DFT results

trigonal Zn₆S₃Se₂Te [No. 156] / PET-MAD-S 1.6 (machine-learned potential) / polycrystalline shear modulus in the Voigt-Reuss-Hill approximation: 29.98 GPa / VRH Young's modulus: 77.85 GPa / c11: 105.4 GPa / c12: 46.30 GPa / c13: 37.37 GPa / c33: 126.3 GPa
cubic Au₂Pb [No. 227], (001) biaxial strain, ε = +0.8% / PET-OMAD-S (machine-learned potential) / atomic volume: 21.0 Å^3/atom [experimental value: unstrained Au2Pb (Fd-3m): volume = 20.75 Å³/atom (diffraction)]
cubic MoNiSi [No. 216] / DFT (LDA) / density of states within about 0.2 eV of the Fermi energy: 1.395 states/eV per atom / ⟨vF⟩: 2.019 10⁵ m/s / degree of spin polarisation around EF: 9.50 % / largest atomic spin magnetic moment: 0.658 μ_B
hexagonal WMoSe₂Te₂ [No. 187], (0001) biaxial strain, ε = +1% / rev-vdW-DF2 / strain along the (0001) plane normal: -0.484 %
orthorhombic Pt₂GeSi [No. 31] / DFT-PBE / maximum distance from Ge to its first-shell neighbors: 2.995 Å
rhombohedral LuGa₂AlO₆ [No. 146] / r²SCAN0 / calculated band gap: 6.52 eV
SnSiO4 [P2] / DFT (r2SCAN) (remark: doubtful: it includes the strain energy of another functional's geometry) / formation energy from the elements: -2.25 eV atom⁻¹
ilmenite-type MnGeO3 [R-3], -1% uniaxial strain along [0001] / DFT-PBEsol / lattice constant a: 5.034 Å / length of lattice vector c: 14.23 Å / mass density: 5.600 g/cm3 / average distance from each atom to its closest neighbor: 1.927 Å / shortest center-to-vertex distance in the O coordination polyhedron: 1.890 Å / maximum distance from O to its first-shell neighbors: 2.071 Å [experimental value: MnGeO3 (ilmenite, R-3): a = 5.013 Å (high-pressure phase); unstrained MnGeO3 (orthopyroxene, Pbca): density = 4.777 g/cm³ (calculated from lattice constants, X-ray diffraction)]